Task: estimate the r²SCAN result for KTaS₃ (#62).
Answer: mass per unit volume 3.77 g/cm³ and E_coh 4.85 eV per atom

Q: What does r²SCAN give for PbCO₃ (#160)?
A: The mass per unit volume is 6.74 g/cm³, the energy relative to competing phases is 15 meV/atom and the E_coh is 5.27 eV per atom.
As measured, PbCO3 (Pnma) has a cohesive energy of 2358.3 kJ/mol, or 4.8884 eV per atom (298.15 K, atomisation enthalpy at 298 K). As measured, PbCO3 (cerussite, Pnma) has a density of 6.6 g/cm³ (average for mineral).

Task: estimate the r²SCAN+U result for K₂Co(SeO₄)₂·2H₂O (#2).
Answer: volume per atom 12.5 A^3/atom
As measured, K2Co(SeO4)2·2H2O (P-1) has a volume of 12.52 Å³/atom (diffraction).

Q: What does r²SCAN give for LiLuZnAs2 (P3m1)?
A: The B_0 is 72 GPa.

Task: estimate the PBE result for TbZn (Pm-3m).
Answer: E_form -0.34 eV per atom

Q: What does r²SCAN give for V₅O₄(PO₄)₂ (#1)?
A: The volume per atom is 10.3 A^3/atom.

Task: estimate the r²SCAN+U result for Ni₇O₈ (#12).
Answer: mass per unit volume 6.29 g/cm³ and energy relative to competing phases 46 meV/atom

Task: estimate the r²SCAN+rVV10 result for Cs₃Cr₂H₃F₆ (#156).
Answer: max. atomic moment 2.34 μ_B and volume magnetization μ_0M 0.00 T

Q: What does r²SCAN+D4 give for Hg₅O₄I₂ (#2)?
A: The volume per atom is 25.1 A^3/atom.

Task: estimate the r²SCAN result for RbSbBrF₃ (#2).
Answer: magnetic moment per atom 0.00 Bohr magnetons per atom

Q: What does r²SCAN give for BaCuZnAs₂ (#119)?
A: The modulus of rigidity (G) is 24 GPa and the elastic modulus is 64 GPa.

Task: estimate the r²SCAN+U result for Na₅Al₃Cr₂O₁₀ (#2).
Answer: magnetic moment per atom 0.00 Bohr magnetons per atom